When sinoite (Si2N2O) (uniaxial strain ∥ [001]: -0.5%) is calculated with DFT-PBE (remark: without LO-TO splitting), the top zone-centre optical mode is 1041 1/cm. When As2 Ca1 Cd2 in P-3m1 (in the unit cell of CaCd2Sb2) is calculated with PET-OMAD-S (machine-learned potential) (remark: without LO-TO splitting), the top zone-centre optical mode is 148 1/cm. We ran DFT-PBE on β-Si3N4 in P63/m (+0.5% uniaxial strain along [0001]) (remark: without LO-TO splitting) and found that its top zone-centre optical mode is 1023 1/cm. In experiments on unstrained Si3N4 (P63/m), the highest zone-centre phonon is 1047 cm⁻¹ (Raman). We ran DFT-PBEsol on ordered Mg0.5Zn0.5Te in P3m1 (remark: without LO-TO splitting) and found that its top zone-centre optical mode is 262 1/cm. When pyrite-type PtP2 in Pa-3 (+1.5% equibiaxial strain in (001)) is calculated with DFT-PBEsol (remark: without LO-TO splitting), the top zone-centre optical mode is 482 1/cm. When ordered InP0.25As0.25Sb0.5 in P3m1 is calculated with DFT-r2SCAN (remark: without LO-TO splitting), the top zone-centre optical mode is 301 1/cm. When Ge3 S1 Te2 in I4/mmm is calculated with DFT (LDA) (remark: without LO-TO splitting), the top zone-centre optical mode is 169 1/cm. When NiSi2 in Fm-3m is calculated with PET-OMAD-S (machine-learned potential) (remark: without LO-TO splitting), the top zone-centre optical mode is 316 1/cm.